Within PET-OMAD-S (machine-learned potential), Bi₂InN₃ (space group Immm) (remark: without LO-TO splitting) is found to have a highest-frequency Γ mode without LO–TO splitting of 382 1/cm.
Within PBEsol, ScTiInC (space group P6̄m2) is found to have a ΔHf of -0.66 eV/atom.
CaSrHf₂O₆ (space group Pmm2) was studied in MACE-MPA-0 (machine-learned potential), where its cell volume per atom equals 14.2 Å³/atom.
Within PBEsol, SnWO₅ (space group Pm) (-1.6% equibiaxial strain in (001)) is found to have an average in-plane stress (σxx + σyy)/2 (tensile > 0) of -4.711 GPa.
WMo3S8 (space group P-6m2) was studied in PBE0@PBE, where its theoretical minimum vertical band gap equals 2.757 eV.
Within BLYP, Ruddlesden-Popper barium orthostannate (-1.5% equibiaxial strain in (110)) is found to have a strain energy Es of 4.929 meV/atom and an average in-plane stress (σxx + σyy)/2 (tensile > 0) of -3.058 GPa.
Within PBE, Pb2ZrTiO6 (space group Imm2) (+1.5% shear strain between [001] and [010]) is found to have a me* of 0.96 m_0.
Experimentally, ZrN (Fm-3m) has a = 4.61 Å (rock salt) and a density of 7.09 g/cm³ (cubic, 298 K). B1 zirconium mononitride was studied in PBEsol, where its unit-cell parameter a equals 4.554 Å, its mass per unit volume equals 7.399 g cm⁻³, its mean nearest-neighbor separation equals 2.277 Å, its shortest N nearest-neighbour distance equals 2.277 Å and its longest center-to-vertex distance in the N coordination polyhedron equals 2.277 Å.
As measured, CaO (NaCl type, Fm-3m) at ambient pressure has a smallest direct gap of 6.88 eV (single crystal, 2 K, direct gap at X point). Within r2SCAN+D4, rock-salt CaO (space group Fm-3m) (at 0.5 GPa) is found to have a theoretical minimum vertical band gap of 4.568 eV.
InCu₃O₂ (space group R3̄m) was studied in PBEsol, where its cell volume per atom equals 15.2 Å³/atom.
In₃Ga₃N₄Sb₂ (space group P3m1) was studied in TPSS, where its theoretical band-gap energy equals 0.00 eV.
ordered Mg₀.₂Zn₀.₈O (space group C2/m) ((001)-plane biaxial strain: -1.5%, cell clamped out of plane) was studied in MACE-MPA-0+D3(BJ) (machine-learned potential), where its strain energy Es equals 6.038 meV/atom and its average in-plane stress (σxx + σyy)/2 (tensile > 0) equals -6.788 GPa.
LuH₃O₃ (space group P6₃) ((112̄0)-plane biaxial strain: +3%, cell clamped out of plane) was studied in PBEsol (remark: doubtful: a control may not isolate what it is meant to, or may not be quite as described), where its shortest Lu nearest-neighbour distance equals 2.373 Å and its longest center-to-vertex distance in the Lu coordination polyhedron equals 2.747 Å.
Measurements on W (Im-3m) find a shear modulus of 160 GPa (298 K, annealed), a Young's modulus of 400 GPa (bcc), a C11 of 523 GPa (single crystal, 293 K) and a C12 of 198 GPa (cubic, single crystal, 293 K). tungsten (space group Im3̄m) was studied in LAK, where its Fermi-level density of states equals 0.330 states/eV per atom, its mean magnitude of the group velocity on the Fermi surface equals 8.843 10⁵ m/s, its GH equals 151.9 GPa, its isotropic Young's modulus in the Voigt–Reuss–Hill (VRH) scheme equals 391.2 GPa, its C11 equals 537.3 GPa and its C12 equals 191.4 GPa.
Within SevenNet-l3i5 (machine-learned potential), ordered Ge₀.₅Si₂.₅N₄ (space group I4̄) (+3% equibiaxial strain in (001)) is found to have a cell volume per atom of 10.3 Å³/atom.
LaGdO₂S (space group P3m1) was studied in HSE06, where its largest on-site spin moment equals 6.853 μ_B.
Au₁₀InBi (space group C2) (-0.5% equibiaxial strain in (100)) was studied in PBEsol, where its electronic density of states near the Fermi level (within about 0.4 eV) equals 0.292 states/eV per atom, its strain energy Es equals 0.465 meV/atom and its average in-plane stress (σxx + σyy)/2 (tensile > 0) equals -0.805 GPa.
CdZnSSe (space group P3m1) (+1% equibiaxial strain in (0001)) was studied in PBE, where its out-of-plane strain normal to (0001) equals -0.698 %.
Within r2SCAN, Hf₂RuNi (space group P4/mmm) (-1% equibiaxial strain in (001)) is found to have a theoretical band-gap energy of 0.00 eV.
Ti3GeO8 (space group Cm) (-3% biaxial strain in the (100) plane) was studied in GFN1-xTB (tight binding), where its theoretical band-gap energy equals 2.07 eV.
A nanosheet of Hf₃S₄Se₂ (+0.5% in-plane uniaxial strain perpendicular to the shortest lattice vector) was studied in PBE, where its transverse in-plane strain ε_trans equals -0.091 %.
A nanosheet of InSbSeTe₂ was studied in TPSS, where its E_vac − E_VBM equals 5.07 eV.
In the lab, InSb (F-43m) shows a Poisson's ratio of 0.298 (isotropic average of measured elastic constants), a Knoop hardness of 220 kgf/mm² (25 g load, orientation-dependent), a longitudinal speed of sound of 3.4 km/s, a transverse speed of sound of 1.91 km/s (293 K) and a Debye temperature of 202 K. wurtzite indium(III) antimonide (B4-type starting model) was studied in vdW-DF-C09 (remark: doubtful), where its C44 equals 14.59 GPa, its VRH Poisson's ratio equals 0.322, its Vickers hardness (empirical model) equals 2.557 GPa, its polycrystalline P-wave velocity equals 3.405 km s⁻¹, its transverse wave speed cT in a polycrystalline solid equals 1.745 km s⁻¹ and its Debye temperature derived from elastic moduli equals 177.4 K.
ordered Cd₀.₅Zn₀.₅S (space group P4̄m2) (in the unit cell of CdZnSe₂) was studied in PBEsol, where its bulk modulus K equals 35 GPa.
RuCo₂Cu (space group Cm) (+1.5% equibiaxial strain in (100)) was studied in LDA, where its electronic density of states near the Fermi level (within about 0.2 eV) equals 1.458 states/eV per atom, its mean magnitude of the group velocity on the Fermi surface equals 2.098 10⁵ m/s, its spin polarisation in the vicinity of the Fermi level equals -26.14 % and its largest on-site spin moment equals 1.469 μ_B.
Experiment gives unstrained HfO2 (phase not stated) a band gap of 5.5 eV (approximate). Within HSE06@PBE, t-hafnia (-2% equibiaxial strain in (110)) is found to have a theoretical band-gap energy of 6.33 eV.
Within PBEsol, PTO (space group P6₃/mmc) (remark: doubtful) is found to have a unit-cell edge length c of 13.72 Å.
LiCoGa₂ (space group Fm3̄m) was studied in LDA, where its C44 equals 110.9 GPa, its VRH Poisson's ratio equals 0.299, its polycrystalline P-wave velocity equals 5.391 km s⁻¹, its transverse wave speed cT in a polycrystalline solid equals 2.885 km s⁻¹ and its Debye temperature derived from elastic moduli equals 421.5 K.
In experiments on Ba2BiTaO6 (R-3), the band gap is 3.2 eV (film, 40 nm, optical absorption). rhombohedral double perovskite Ba₂BiTaO₆ (ε = +2% along [0001], all other strain components zero) was studied in PBE, where its theoretical band-gap energy equals 2.55 eV.
Within PET-OMAD-S (machine-learned potential), LaHfPt₂ (space group Amm2) is found to have a ΔHf of -0.97 eV/atom.
Within PET-OMat-S (machine-learned potential), In₅AlAs₆ (space group P3m1) is found to have a cell volume per atom of 28.6 Å³/atom.
fluorite-type cobalt disilicide (ε = +1% along [111], all other strain components zero) was studied in r2SCAN, where its minimum optical phonon frequency ω_min at the Γ point (imaginary modes negative) equals 329.9 1/cm.